Computed values

crystal & space group & case & theory & computed electronic band gap [eV] & lab value \\
\hline
CoHfYGe$_{2}$ & I$\bar{4}$m2, #119 & - & DFT-LDA & 0.00 & - \\
CuCa$_{2}$BaSi$_{2}$O$_{8}$ & P$\bar{3}$m1, #164 & - & MGGAC & 0.00 & - \\
HfPt2Ni & I4/mmm & - & GGA-PBEsol & 0.00 & - \\
CSe2 & P42/mnm & at 0.5 GPa, started as P41212 & DD-r2SCANH & 3.89 & - \\
Fe2CoAl2Ga2 & Fmmm & -1.5% biaxial strain in the (001) plane & AM05 & 0.00 & - \\
Cd$_{4}$La$_{3}$ & Immm, #71 & - & SOGGA & 0.00 & - \\
MnTa$_{4}$ & I4/m, #87 & - & HISS & 0.00 & - \\
In$_{2}$MgSe$_{2}$Te$_{2}$ & C2, #5 & under biaxial strain of -3.6% in the (001) plane & DD-r2SCANH & 2.11 & - \\
ZrTi$_{2}$Se$_{4}$Te$_{2}$ & P$\bar{3}$m1, #164 & with the lattice vectors of Hf$_{2}$ZrSe$_{4}$Te$_{2}$ & r²SCAN & 0.00 & - \\
wurtzite InSb & - & -2.4% uniaxial deformation along [0001] & HSE12s & 0.51 & unstrained InSb (zinc blende, F-43m): band gap 0.24 eV \\
CuTi$_{3}$ & Pm$\bar{3}$m, #221 & with the lattice vectors of Zr$_{3}$Cu & r²SCAN & 0.00 & - \\
cubic VSrO$_{3}$ & Pm$\bar{3}$m, #221 & - & SCAN & 0.00 & - \\